PdNiAuIn2 (space group P3m1), neutral nickel antisite on the palladium site (next to 4 Au, 4 In and 3 Pd), 30-atom supercell, elemental reference states
functional: HSE06
remark: doubtful: it includes the strain energy of another functional's geometry
ΔEf: 0.8 eV

CdZn2SSe2 (space group Cm)
functional: r2SCAN
modulus of rigidity (Hill average): 25.19 GPa
E_Hill: 66.75 GPa
Poisson's ratio (Voigt–Reuss–Hill average): 0.325
speed of sound (longitudinal, polycrystalline): 4.357 km s⁻¹
speed of sound (shear waves, polycrystal): 2.219 km s⁻¹
θD from the mean sound velocity: 258.7 K

ordered SnS0.5Se1.5 (space group P2/m), two-dimensional crystal, 2-layer
functional: rev-vdW-DF2
electron affinity (EA): 5.5 eV

SnGeO3 (space group R-3), two-dimensional crystal, 2-layer
functional: r²SCAN+rVV10
cleavage energy: 0.3 J/m^2

Co4Pt3 (space group I4/mmm)
functional: MACE-MPA-0 (machine-learned potential)
modulus of rigidity (Hill average): 105.6 GPa
E_Hill: 276.4 GPa
elastic stiffness c11: 427.8 GPa
elastic stiffness c12: 109.5 GPa
elastic stiffness c13: 189.6 GPa
elastic stiffness c33: 330.3 GPa

chalcopyrite cadmium tin arsenide (space group I-42d)
functional: PBEsol
cell parameter a: 6.096 Å
lattice parameter c: 11.99 Å
ρ_calc: 5.677 g/cc
mean nearest-neighbour (NN) spacing: 2.624 Å
average distance between Cd and its 4 nearest neighbours: 2.628 Å
observed: a = 6.09, c = 11.94 Å, density = 5.72 g/cm³ (chalcopyrite)

Mg3Al2Si3O12 (space group Ia-3d), neutral Al-on-Si antisite, 80-atom cell, from the pure elements
functional: LAK
remark: doubtful: it includes the strain energy of another functional's geometry
ΔEf: 2.7 eV

NbCo2Ni (space group R-3m)
functional: vdW-DF2
total magnetic moment per atom: 0.1 μB/atom

(100) FeIr2Rh surface (space group I-4m2), 5.6 Å thick film
functional: r2SCAN
total magnetic moment per atom: 1.0 μB/atom

Hf2SiAsTe2 (space group P-4m2)
functional: HSE06+D3(BJ)
remark: doubtful: it includes the strain energy of another functional's geometry
ΔEf: -0.9 eV/atom

ordered SrHf0.5Ti0.5O3 (space group C2/m), neutral fluorine interstitial defect, supercell size: 30 atoms
functional: vdW-DF-cx
total magnetic moment per cell: 1 μ_B
maximum local spin moment: 0.456 μ_B

(110) NbPdSi surface (space group Pnma), 9.7 Å thick film
functional: r²SCAN+rVV10
work function φ: 4.2 eV

(100) VCo5 surface (space group Cmmm), 8.7 Å thick film
functional: vdW-DF-cx
remark: doubtful
total magnetic moment per atom: 0.8 μB/atom

Al2B4N5P (space group R3), two-dimensional crystal, 1-layer slab
functional: r2SCAN
remark: doubtful
electron affinity (EA): 3.4 eV

Ti2InN (space group P63/mmc), (10-10) surface, 13.2 Å film
functional: r²SCAN+SOC
work function φ: 3.6 eV

C (space group Fd-3m), Be substituting for C, 1 in 54
functional: r2SCAN
substitution energy: 5.0 eV

rock-salt NbC (space group Fm-3m), Cr substituting for Nb, 1 in 16
functional: r2SCAN
cell parameter a: 4.469 Å
mean dopant–neighbour distance over the 6 closest atoms: 2.194 Å
change in cell volume per atom: -0.863 %

(110) ZrCu2Zn surface (space group Fm-3m), 4.3 Å thick film
functional: HSE12s
remark: doubtful: it includes the strain energy of another functional's geometry
surface energy: 1.5 J/m^2

pentatitanium trisilicide (space group P6_3/mcm), rhenium dopant on a silicon site, 1 out of 12
functional: HSE06
substitution energy: 2.6 eV

(100) Sr2Fe2OSe2F2 surface (space group I4/mmm), 8.0 Å thick film
functional: HSE06
remark: doubtful: the run may have ended in a false, metastable or unconverged electronic or spin state
work function φ: 3.5 eV

Zr (space group Fm-3m), (110) surface, 14.2 Å film
functional: r²SCAN+rVV10
computed bandgap energy: 0.0 eV
observed: bulk Zr (hexagonal, P63/mmc): band gap = 0 eV (a metal, no gap)

ordered Ba1.5Ca0.5ZnNSb (space group Pm)
functional: MACE-MPA-0 (machine-learned potential)
bulk modulus B: 38 GPa

Cd2OS (space group Cm), (010) surface, 5.8 Å film
functional: r2SCAN
VBM depth below vacuum: 5.9 eV

ZrTi2Fe2Cu (space group I4mm)
functional: PBEsol
density of states within about 0.4 eV of the Fermi energy: 0.820 states/eV per atom
enthalpy of mixing ΔH_mix from the P4/mmm end members Zr3Fe2Cu and Ti3Fe2Cu: 33.95 meV atom⁻¹